* tetragonal Li2CdSnS4 [I-42m, #121]: PBEsol+D3(BJ) average volume per atom 21 Å³/atom; vs measured: Li2CdSnS4 (Pmn21): volume 22.48 Å³/atom (296 K, diffraction)
* rhombohedral Hf2PdAl3 [R-3m, #166]: r2SCAN+D3(BJ) average volume per atom 17 Å³/atom
* NbVW [P4/nmm]: GGA-PBEsol average volume per atom 15 Å³/atom
* trigonal NiPtSb2 [P-3m1, #164]: HSEsol average volume per atom 18 Å³/atom